Simulation summary

| compound | space group | case | functional | remark | result | experiment |
|---|---|---|---|---|---|---|
| ZnTiN2 | I-42d | - | HSE | - | theoretical band gap 2.75 eV | - |
| CuPdAg4 | C2/m | - | HSE | - | mean density of states in a window of roughly ±0.2 eV centred on EF 0.262 states/eV per atom | - |
| MoTa5 | C2/m, monoclinic | constrained to the V5Mo lattice | GGA-PBEsol | without LO-TO splitting | ω_max(Γ) 313 cm-1 | - |
| CaSnO3 (calcium stannate) | R-3, rhombohedral | -1% biaxial strain parallel to (0001) | DD-RSH-CAM | - | theoretical direct gap Eg,dir 6.839 eV | - |
| Al3AsP2 | P3m1, trigonal | under an applied pressure of 3 GPa | GGA-PBEsol | without LO-TO splitting | ω_max(Γ) 452 cm-1 | - |
| AgFeI4 | I-4, tetragonal | - | r²SCAN | not the ground state | net magnetic moment μ 0.83 μB/atom | - |
| PdPtSn2S8 | P-1 | +3.6% biaxial strain in the (100) plane | HSE06+D3(BJ) | - | theoretical direct gap Eg,dir 1.474 eV; energy difference ΔE with respect to the unstrained lattice 30.14 meV per atom; half-trace of the in-plane stress tensor (compression negative) 6.567 GPa | - |
| YFClI | R3m | - | SevenNet-l3i5+D3(BJ) (machine-learned potential) | - | elastic stiffness c44 4.00 GPa; isotropic Poisson ratio (VRH) 0.299 | - |
| Pb3S2BrCl | Cm | - | GGA-PBEsol | doubtful | orientationally averaged electronic relative permittivity εr,∞ 7.483; direction-averaged n(0) 2.736 | - |
| MgSi2 | R-3m | - | GGA-PBEsol | - | phonon-induced electrical resistivity parallel to the basal plane at 300 K 35.58 uOhm cm; phonon-limited resistivity along the c axis at 300 K 17.52 uOhm cm; e-ph coupling constant 0.612; mean free path of electrons at 300 K 6.503 nm | - |
| Ba2CuNiO4 | C2/m, monoclinic | -2% biaxial strain parallel to (001) | optB88-vdW | - | maximum spin magnetic moment on a single atom 0.445 Bohr magnetons | - |
| Cs2LiRhCl6 | P-3m1 | - | PET-OMAD-S (machine-learned potential) | - | Hill-averaged shear modulus GH 6.83 GPa; VRH Young's modulus 17.50 GPa; elastic stiffness c11 28.76 GPa; elastic stiffness c12 8.85 GPa; elastic stiffness c13 3.20 GPa; elastic stiffness c33 31.45 GPa | - |
| ZrGeO4 (zirconium germanate) | Cmmm, orthorhombic | under an applied pressure of 6 GPa | r²SCAN | - | cell volume per atom 10.9 A^3/atom | ZrGeO4 (I41/a) at ambient pressure: volume 10.41 Å³/atom (diffraction) |
| Pb3S2Se2Zn | R3m, rhombohedral | constrained to the Pb3CdS2Se2 lattice | GGA-PBEsol | - | theoretical band gap 0.46 eV | - |
| Mo2PtTa | Ama2, orthorhombic | - | GGA-PBEsol | doubtful | Mo3Pt–Ta3Pt mixing energy (Pm-3n endmembers as reference) -29.91 meV per atom | - |
| Sc6Cr2InS3 | C2/m | - | HSE | not the ground state | cell volume per atom 20.4 A^3/atom | - |
| NbTiZn2 | P4/mmm, tetragonal | - | r²SCAN-L | - | mean density of states in a window of roughly ±0.2 eV centred on EF 0.664 states/eV per atom; Fermi-surface average of vF 4.001 10⁵ m/s | - |
| Pb3STe3Zn | Amm2, orthorhombic | - | HSE | - | theoretical direct gap Eg,dir 1.230 eV | - |
| AgPd3 | Cmmm, orthorhombic | - | EAM (force field) | - | cell volume per atom 15.2 A^3/atom | - |
| HfAu2 | I4/mmm | - | MACE-MPA-0 (machine-learned potential) | - | formation enthalpy -0.57 eV per atom | - |
| Al2Ir2MgNiZr3 | Amm2, orthorhombic | - | r²SCAN | - | mean density of states in a window of roughly ±0.2 eV centred on EF 0.621 states/eV per atom | - |
| ordered LiTlS0.5Te1.5 | C2, monoclinic | - | DFT-LDA | doubtful: it includes the strain energy of another functional's geometry | formation enthalpy -0.47 eV per atom | - |
| ISiTe | C2/m, monoclinic | - | PET-MAD-S 1.6+D3(BJ) (machine-learned potential) | - | cell volume per atom 35.4 A^3/atom | - |
| TaZr2 | I4/mmm | - | r²SCAN+SOC | - | formation enthalpy 0.16 eV per atom | - |